Simulation summary

Calculations on InGeGaTe3 [P3m1] with HSE06 yield a calculated bandgap of 0.0 eV.
With r²SCAN+D3(BJ), we obtain for PdNb$_{5}$ [Cmmm] (biaxial ε$_{∥}$ = -2%, (010) plane) a calculated bandgap of 0.0 eV.
Calculations on Al$_{3}$NPAs [P3m1] (P = 8 GPa) with r²SCAN0 yield a calculated bandgap of 1.2 eV.
With HSE06+D3(BJ), we obtain for AlIn$_{3}$S$_{6}$ [Cm] ([100]–[010] shear strain: +1.2%) (remark: doubtful: the cells may differ in a second way, such as a distortion that only some of them made, so their differences needn't come from the stated change) a calculated bandgap of 1.5 eV.
With mBJ, we obtain for InGaZnO4 [R3m] (-1.5% uniaxial strain along [1-100]) a calculated bandgap of 2.9 eV. Experiment gives unstrained InGaZnO4 (R-3m) a band gap of 3.5 eV (single crystal).
Calculations on AlFe [Imma] (P = 6 GPa) with r²SCAN yield a calculated bandgap of 0.0 eV. In the lab, AlFe (Pm-3m) at ambient pressure shows a band gap of 0 eV (metallic, no gap).
Calculations on Ta$_{2}$PbO$_{6}$ [C2/m] with HSE06 yield a calculated bandgap of 4.4 eV.
With HISS, we obtain for Nb3Co2Cu [P-3m1] (-1% uniaxial strain along [11-20]) a calculated bandgap of 0.0 eV.
Calculations on Zn$_{2}$Hg$_{3}$S$_{4}$Te [R3m] with AM05 yield a calculated bandgap of 0.0 eV.
With HSE06, we obtain for Zr2InSn [P4/mmm] a calculated bandgap of 0.0 eV.
With TPSSh, we obtain for double perovskite NbScBa$_{2}$O$_{6}$ a calculated bandgap of 3.8 eV.
Calculations on Hf$_{2}$PbSrO$_{6}$ [Imm2] (ε_[001] = +1%, uniaxial) with r²SCANh yield a calculated bandgap of 4.7 eV.